Computed values

[DFT (PBE)] B20 RuSi, -0.75% uniaxial strain along [001]: calculated band-gap energy = 0.2 eV [experiment: unstrained RuSi (P213): band gap = 0.31 eV (activated resistivity)]
[SevenNet-l3i5 (machine-learned potential)] rhombohedral PbCdSiTe4 (No. 160): minimum optical phonon frequency ω_min at the Γ point (imaginary modes negative) = 16.40 cm-1
[SevenNet-0 (machine-learned potential)] tetragonal PdCd2 (No. 140): elastic stiffness constant C44 = 16.86 GPa, Hill-averaged Poisson ratio = 0.424
[DFT (PBEsol)] orthorhombic BaSnZr2O6 (No. 25): average electron effective mass = 0.77 m0
[DFT (LDA)] hexagonal PbZnSSe (No. 187): mean atomic volume = 27 Å³/atom
[DFT (r2SCAN)] orthorhombic RbNbS3 (No. 38): calculated band-gap energy = 0.3 eV
[LAK] tetragonal HfSnO4 (No. 115): calculated band-gap energy = 2.8 eV
[PET-OMAD-S+D3(BJ) (machine-learned potential)] cubic TiO2 (No. 227), +3% biaxial strain in the (001) plane: mean atomic volume = 24 Å³/atom [experiment: unstrained TiO2 (P42/mnm): volume = 10.41 Å³/atom (diffraction)]
[PW91] tetragonal GeSb2Te4 (No. 119): ΔHf = 0.0 eV/atom [experiment: GeSb2Te4 (layered tetradymite-like, R-3m): formation enthalpy = -79.14 kJ/mol (298 K, silver-saturated, extrapolated from 455-505 K, EMF of galvanic cells)]
[optB88-vdW] orthorhombic GePb2O6 (No. 21): calculated min. direct gap = 0.691 eV
[DFT (PBEsol)] monoclinic AlB2N2Sb (No. 8): mean first-shell distance ⟨R⟩ for the Sb site = 2.293 Å
[r2SCAN+D3(BJ)-ATM] hexagonal AlBNAs (No. 187) (remark: doubtful: it relaxed to a cell whose proportions differ from the given one's by over 8%): ΔHf = -0.3 eV/atom
[DFT (PBEsol)] orthorhombic In2GaSb2Bi (No. 44), -4.5% uniaxial strain along [001]: maximum first-shell Ga–neighbour separation r_max = 2.745 Å, mean lateral strain ε_lat = 1.698 %
[PET-OMAD-S (machine-learned potential)] monoclinic As3SbSeTe5 (No. 8): mean atomic volume = 27 Å³/atom
[DFT (PBEsol)] LaH2F (P4/mmm): directional harmonic mean hole mass ⟨1/mh*⟩⁻¹ = 0.645 m0
[WC] rhombohedral ZnPtF6 (No. 148), -1% uniaxial strain along [11-20] (remark: doubtful): directional harmonic mean hole mass ⟨1/mh*⟩⁻¹ = 3.219 m0
[DFT (PBEsol)] cubic Sn3Sb2 (No. 224): mean atomic volume = 35 Å³/atom
[vdW-DF] hexagonal ZrReS4 (No. 187): ΔHf = -1.1 eV/atom
[GFN1-xTB (tight binding)] orthorhombic Al3PAs2 (No. 36), +3% uniaxial strain along [010]: ΔE vs. the undeformed cell = 5.249 meV per atom, tension-positive uniaxial stress = 2.625 GPa
[revPBE] tetragonal PbSiGe2 (No. 115), on the lattice of SnSiGe2 (remark: doubtful): D(E) averaged from about 0.2 eV below to about 0.2 eV above EF = 0.066 states/eV per atom
[PET-MAD-S 1.6 (machine-learned potential)] hexagonal Mg2MoAs2F (No. 187) (remark: without LO-TO splitting): ω_max(Γ) = 607 cm-1
[DFT (PBEsol)] orthorhombic PbHfO3 (No. 38), -1.2% biaxial strain in the (100) plane: mean atomic volume = 14 Å³/atom [experiment: unstrained PbHfO3 (Pbam): volume = 13.97 Å³/atom (diffraction)]
[PET-OMat-S (machine-learned potential)] trigonal Ti2SeTe3 (No. 156) (remark: doubtful: it includes the strain energy of another functional's geometry): ΔHf = -0.7 eV/atom
[rev-vdW-DF2] monoclinic MnPS3 (No. 12), +2% biaxial strain in the (001) plane: mean atomic volume = 21 Å³/atom
[GFN1-xTB (tight binding)] AlB5N6 (R3), at 2 GPa: calculated min. direct gap = 5.314 eV
[HSE06@PBE] tetragonal CsKBrI (No. 99), +2% biaxial strain in the (100) plane: calculated min. direct gap = 4.938 eV
[GFN1-xTB (tight binding)] CuPt-ordered In2PAs, +2% biaxial strain in the (0001) plane: mean atomic volume = 28 Å³/atom
[DFT (PBE)] orthorhombic Fe5Ga3Sn2 (No. 63): magnetic moment per atom = 0.9 μ_B/atom
[DFT (PBEsol)] rhombohedral Ag3Au3Sn2 (No. 166): mean atomic volume = 19 Å³/atom
[MACE-MPA-0 (machine-learned potential)] rhombohedral Mg2TiSiO6 (No. 146), +2% uniaxial strain along [0001]: ΔE vs. the undeformed cell = 2.953 meV per atom, tension-positive uniaxial stress = 4.770 GPa
[DFT (PBE)] C, 2D form, -0.5% uniaxial strain in its plane, at right angles to a shortest lattice vector: work function = 4.2 eV
[DFT (PBEsol)] Y3GaAl4O12 (R3), on the lattice of In3GaAl4O12: mean nearest-neighbour (NN) spacing = 1.926 Å, ⟨dNN⟩ (Y site, 6-fold coordination) = 2.303 Å